Compound & Symmetry & Theory & B0 [GPa] & experiment \\
\hline
MgNi2F6 & P4_2/mnm, no. 136 & r2SCAN+U & 118 & - \\
Co2MnAl & Fm-3m, no. 225 & DFT (r2SCAN) & 198 & - \\
MnFeP2 & Pmc2_1, no. 26 & DFT (r2SCAN) & 148 & - \\
Fe3GaAl2 & P4/mmm, no. 123 & DFT (r2SCAN) & 141 & - \\
Ni5O8 & R-3m, no. 166 & r2SCAN+U & 131 & - \\
LiLaO2 & P21/c & DFT (r2SCAN) & 108 & - \\
GePN3 & Cc, no. 9 & DFT (r2SCAN) & 121 & - \\
cubic BaZrO3 & - & DFT (r2SCAN) & 163 & - \\
Cu3MgFe2O8 & R-3m, no. 166 & DFT (r2SCAN) & 190 & - \\
AgCuI2 & I-42d & r2SCAN+rVV10 & 39 & - \\
NiTiTeO6 & R3, no. 146 & r2SCAN+U & 149 & - \\
Ba2HOI & P3m1, no. 156 & r2SCAN+rVV10 & 36 & - \\
VNi15Al4 & P4/mmm, no. 123 & DFT (r2SCAN) & 210 & - \\
Na8As2Te & Immm, no. 71 & DFT (r2SCAN) & 25 & - \\
Sc2FeIr5B2 & P4/mbm, no. 127 & DFT (r2SCAN) & 251 & - \\
stannite Cu2ZnSiTe4 & I-42m, no. 121 & r2SCAN+rVV10 & 60 & - \\
rock salt MnN & Fm-3m, no. 225 & DFT (r2SCAN) & 204 & MnN (I4/mmm): bulk modulus = 173 GPa (powder, X-ray diffraction in a diamond anvil cell) \\
TeF6 & R-3, no. 148 & r2SCAN+rVV10 & 14 & - \\
Ba2BeN2 & I4/mmm & DFT (r2SCAN) & 64 & - \\
HfTa2N & P4/nmm, no. 129 & DFT (r2SCAN) & 225 & - \\
perovskite CaNbO3 & - & DFT (r2SCAN) & 179 & - \\
Zr2Ni2Be15 & R-3m & DFT (r2SCAN) & 139 & - \\
KCaCl3 & Pm-3m, no. 221 & r2SCAN+rVV10 & 29 & - \\
V5P2N & Pbam & DFT-LDA & 254 & - \\
Pt5Cu4 & P-3m1 & DFT (r2SCAN) & 224 & - \\
Li2Sn(OH)6 & P-31m & DFT (r2SCAN) & 37 & - \\
Sb2AsSe2 & C2/m & DFT (r2SCAN) & 25 & - \\
MgSeO3 & Pnma, no. 62 & DFT (r2SCAN) & 94 & - \\
AgAlSnTe4 & I-4 & DFT (PBEsol) & 29 & - \\
In2SbAs & P-4m2, no. 115 & r2SCAN+rVV10 & 52 & - \\
C2H9P2O6N & P-1, no. 2 & r2SCAN+rVV10 & 27 & - \\
Sr2HfS4 & Pbca, no. 61 & r2SCAN+rVV10 & 64 & - \\